DFT results

At the rev-vdW-DF2 level, titanium trichloride (TiCl3) [#162] shows a largest spin moment on one atom of 0.833 μB.
According to DFT (PBEsol), a sheet of indium antimonide (InSb) has a mean distance to the nearest neighbour of 2.963 Å, a height between the outermost atoms of 6.385 Å, a lattice constant a of 3.651 Å and a mean distance from the In site to its 6 nearest neighbours of 3.012 Å.
According to PBE+D3(BJ), NbMoS4 [#187] (-0.75% axial strain in the [11-20] direction) has a lattice constant a of 3.223 Å, a lattice constant c of 11.96 Å, a density of 4.919 g/cm³, a mean distance to the nearest neighbour of 2.427 Å, a shortest distance from Nb to its first shell of neighbours of 2.445 Å and a longest distance from Nb to its first shell of neighbours of 2.450 Å.
At the hybrid DFT (HSE06) level, a sheet of ordered W0.5Mo0.5Se2 shows an ionization energy of 5.61 eV.
At the DFT (PBE) level, w-boron nitride shows a mean electronic relative permittivity of 4.608, a long-wavelength refractive index (mean over directions) of 2.147 and a birefringence (extraordinary less ordinary index) of 0.037. In experiments on BN (cubic, F-43m), the electronic permittivity is 4.5 (300 K). In experiments on BN (hexagonal layered (hBN), P63/mmc), the size of the birefringence is 0.9 (single crystal, at 250 nm, optically negative, imaging spectroscopic ellipsometry). In experiments on BN (zincblende, F-43m), the refractive index is 2.117 (visible range).
At the DFT (r2SCAN) level, Ge2Bi2Te5 [Cm] (+1.5% uniaxial strain along [100]) shows a volume of 33.7 Å³/atom.
According to rVV10, TlGaSSe [#187] has a lowest optical phonon at the zone centre (negative if imaginary) of 16.41 cm⁻¹.
At the DFT (PBE) level, Y2InN3 [P-3m1] shows a mean electron effective mass of 0.31 m_e.
At the DFT (PBEsol) level, Ta2WMo2 [#107] shows a volume of 16.1 Å³/atom.
According to GFN1-xTB (tight binding), InB5P6 [#38] has a density of states within about 0.4 eV of the Fermi level of 0.123 states/eV per atom.
According to MACE-MPA-0 (machine-learned potential), Ni4MnCu3 [#139] has a shear modulus (Hill average) of 74.51 GPa, a Young's modulus (Hill average) of 193.3 GPa, an elastic constant C11 of 281.3 GPa, an elastic constant C12 of 59.80 GPa, an elastic constant C13 of 133.3 GPa and an elastic constant C33 of 215.2 GPa.
At the RPBE+D3 level, CuPt-ordered In0.5Ga0.5P (P = 4.5 GPa) (remark: without LO-TO splitting) shows a highest zone-center phonon frequency of 381 cm-1. Experiment gives In0.5Ga0.5P (alloy, F-43m) at ambient pressure a highest zone-centre phonon of 372 cm⁻¹ (infrared transmission).
At the DFT (PBEsol) level, ScGaO3 [#12] shows a lattice constant a of 12.80 Å, a lattice constant b of 3.165 Å, a lattice constant c of 5.941 Å, a density of 4.595 g/cm³, a mean distance to the nearest neighbour of 1.889 Å and a β of the conventional cell of 102.3 °.
At the PET-MAD-S 1.6 (machine-learned potential) level, Rh2O3(III)-type indium oxide (-1.5% biaxial strain parallel to (001)) shows an energy relative to the unstrained cell of 4.593 meV/atom and a mean in-plane stress, positive in tension of -3.947 GPa.
At the DFT (PBEsol) level, ordered PbS0.5Se0.5 [#166] (+0.5% biaxial strain parallel to (0001)) shows a lowest optical phonon at the zone centre (negative if imaginary) of 54.60 cm⁻¹.
At the hybrid DFT (HSE06) level, ordered CuIn0.5Al0.5Se2 [#164] shows a calculated band gap of 1.52 eV.